Calculated properties

Calculations on the titanium gallium sulfide Ti₆Ga₂S (space group Fm-3m, no. 225) with r²SCAN yield a density of 5.062 g/cm³, a mean distance to the nearest neighbour of 2.451 Å, a lattice constant a of 8.443 Å and a mean distance from the S site to its 6 nearest neighbours of 2.297 Å.
Calculations on TiNi4Au (space group F-43m) (at 5 GPa) with r²SCAN yield a density of states within about 0.2 eV of the Fermi level of 0.599 states/eV per atom.
Calculations on ZrVS4 (space group P-3m1) with r2SCAN+D3(BJ)-ATM yield a net magnetic moment of 0.17 μB per atom.
Calculations on Lu2InGaC2O2 (space group P3m1) with SevenNet-0+D3(BJ) (machine-learned potential) yield a lowest optical phonon at the zone centre (negative if imaginary) of 42.42 cm⁻¹.
Calculations on MgY₅Mn₃Ni₃ intermetallic (space group Imm2, no. 44) (at the lattice parameters of MgSc₅Mn₃Ni₃) with HSE yield a computed band gap of 0.00 eV.
Calculations on the calcium nickel sulfide Ca₄NiS₆ (space group R-3c, no. 167) with GGA-PBEsol yield a bulk modulus of 52 GPa.
With GGA-PBEsol, we obtain for the zinc tin phosphide ZnSnP₂ (space group Aem2, no. 39) (remark: doubtful) a hole mass (harmonic mean over directions) of 0.139 m_e.
Calculations on B20 PtAl with r²SCAN yield a lattice constant a of 4.878 Å, a density of 12.70 g/cm³ and a mean distance to the nearest neighbour of 2.603 Å. When it is measured, a = 4.864 Å (cubic chiral B20 (FeSi type), 300 K, powder XRD) and the density is 12.8 g/cm³ (X-ray).
With Hartree-Fock, we obtain for OsHBr₂Cl₄ (space group C2/m, no. 12) (ε_biax = -3% in the (100) plane) a largest spin moment on one atom of 2.924 μB.
Calculations on SrCF (space group C2/m) (-4.5% biaxial strain in the (001) plane, other dimensions held) with GW (G0W0 from HSE06) yield a computed band gap of 6.45 eV.
With rigid-ion Morse (force field), we obtain for the barium magnesium oxide BaMg₂O₃ (space group Immm, no. 71) a volume of 13.3 Å³ per atom.
With PET-OMat-S (machine-learned potential), we obtain for YCdAl intermetallic (space group P6₃/mmc, no. 194) a shear modulus (Hill average) of 45.06 GPa, a Young's modulus (Hill average) of 109.8 GPa, an elastic constant C11 of 138.1 GPa, an elastic constant C12 of 37.68 GPa, an elastic constant C13 of 39.74 GPa and an elastic constant C33 of 86.17 GPa.